According to DFT (r2SCAN), the (110) surface of Ta2NiRhBe2 (Cmcm) (no spin) has a work function of 4.2 eV.
According to r2SCAN+U, Mn3Si2O(PO4)6 (R-3c) has a density of 2.93 g/cm³ and an energy above competing phases of 24 meV/atom.
At the r2SCAN+rVV10 level, tetragonal AcAl3Te6 (P4/ncc, no. 130) shows a volume of 34 Å³ per atom.
At the vdW-DF-cx level, Hf2NSe2 (R-3m) shows a volume of 18 Å³ per atom.
At the DFT (r2SCAN) level, monoclinic Ce2Hf5N9 (C2/m, no. 12) (remark: the magnetic order is undecided) shows a net magnetic moment of 0.0 μB per atom.
According to DFT (r2SCAN), monoclinic rubidium dichromate (Rb2Cr2O7) (C2/c, no. 15) has a volume of 18 Å³ per atom. In the lab, Rb2Cr2O7 (C2/c) shows a volume of 17.69 Å³/atom (diffraction).
At the DFT (r2SCAN) level, LaZnAsO (Cmcm) shows a volume of 18 Å³ per atom.
At the r2SCAN+rVV10 level, a (001)-oriented surface of tetragonal Ta16InSe7 (P4mm, no. 99) shows a surface energy of 0.4 J/m².
At the DFT (r2SCAN) level, rhombohedral Sr2Zr2V2O11 (R32, no. 155) shows a bulk modulus of 88 GPa.
At the r2SCAN+U, scaled to measurement level, orthorhombic Mg2ZnO3 (Immm, no. 71) (ion: Mn2+, site: Mg) shows an energy of Mn²⁺'s emission from r2SCAN+U of 1.73 eV.
At the r2SCAN+rVV10 level, cubic Be3WN4 (P-43m, no. 215) shows a bulk modulus of 201 GPa.
At the DFT (r2SCAN) level, the (111) surface of NiB (Cmcm) shows an adsorption energy of whole NH3 in r2SCAN of -0.89 eV.
At the r2SCAN+rVV10 level, monoclinic RuIrTe4 (P21/c, no. 14) shows a formation energy of -0.3 eV per atom.
According to DFT (r2SCAN), LaIrSi (P213) (no spin) has a volume of 22 Å³ per atom. In experiments on LaIrSi (P213), the volume is 21.47 Å³/atom (diffraction).
At the r2SCAN+rVV10 level, hydrogen in an interstitial position in monoclinic NiPdAs4 (P21/c, no. 14) shows a binding energy of one added H atom of -0.70 eV, a volume that one added H atom takes up of 6.7 Å³ and a change of the cell's net moment with one H atom added of 0.00 μB.
According to DFT (r2SCAN), triclinic KTlAl2As4S10 (P1, no. 1) has a shear modulus of 7 GPa and a Young's modulus of 17 GPa.
According to DFT (r2SCAN), a (210)-oriented surface of cubic silicon carbide (SiC) (Pa-3, no. 205) has a surface energy of 2.0 J/m². In the lab, SiC (hexagonal, P63mc) shows a mean surface energy of 3 J/m².
At the r2SCAN+rVV10 level, SrSeO3 (P21/c) shows a bulk modulus of 55 GPa.
At the DFT (r2SCAN) level, tetragonal VFe3B4 (P-4m2, no. 115) shows a formation energy of -0.4 eV per atom.
At the r2SCAN+rVV10 level, triclinic GdYBi16As6Te18 (P1, no. 1) shows a density of 7.57 g/cm³ and a cohesive energy of 2.97 eV/atom.
According to DFT (r2SCAN), trigonal Ca3Al22N24 (P-3m1, no. 164) has a bulk modulus of 175 GPa.
At the r2SCAN+rVV10 level, the (001) surface of GeSi (Pnma) shows a surface energy of 1.3 J/m².
At the DFT-PBEsol level, a (331)-oriented surface of fluorite-type purple plague shows a surface energy of 1.3 J/m².
At the r2SCAN+rVV10 level, a (010)-oriented surface of monoclinic YTa3W2MoS12 (P21/m, no. 11) shows a surface energy of 0.7 J/m².
At the DFT (r2SCAN) level, Ni48Si16C (Fm-3m) (no spin) shows a density of 8.07 g/cm³, a cohesive energy of 5.11 eV/atom and a states at Fermi level of 0.25 per eV per atom.
At the r2SCAN+rVV10 level, tetragonal Pd2Pt5Bi (I4/mmm, no. 139) shows a density of 18.12 g/cm³, a cohesive energy of 5.33 eV/atom and a states at Fermi level of 0.901 per eV per atom.
At the DFT (r2SCAN) level, a (0001)-oriented surface of rhombohedral ScZr2TlC2S2 (R-3m, no. 166) shows a surface energy of 0.1 J/m².
At the DFT (r2SCAN) level, Al31VTe18S30 (P1) (remark: the magnetic order is undecided) shows a net magnetic moment of 0.0 μB per atom.
According to DFT (r2SCAN), a (130)-oriented surface of monoclinic K3Bi2V3O12 (C2/c, no. 15) has a surface energy of 0.5 J/m².
At the DFT (r2SCAN) level, a (10-14)-oriented surface of rhombohedral YZrN2 (R-3m, no. 166) shows an adsorption energy of F by r2SCAN of -2.44 eV.
According to DFT (r2SCAN), MnIr2Al4 (Immm) has a density of 9.30 g/cm³, an energy above competing phases of 141 meV/atom, a cohesive energy of 5.26 eV/atom and a states at Fermi level of 0.31 per eV per atom.
According to DFT (r2SCAN), orthorhombic platinum monogermanide (PtGe) (C2221, no. 20) has a density of 13.00 g/cm³, a cohesive energy of 5.22 eV/atom and a states at Fermi level of 0.361 per eV per atom.